Simulation summary

Task: estimate the revPBE result for TiGe [F-43m] (remark: without LO-TO splitting).
Answer: ω_max(Γ) 238 cm-1

Q: What does rigid-ion Morse (force field) give for Li2O [Fm-3m] (+3.6% biaxial strain in the (110) plane, other dimensions held) (remark: without LO-TO splitting)?
A: The ω_max(Γ) is 479 cm-1.
Measurements on unstrained Li2O (antifluorite, Fm-3m) find a highest zone-centre phonon of 520 cm⁻¹ (powder, Raman spectroscopy).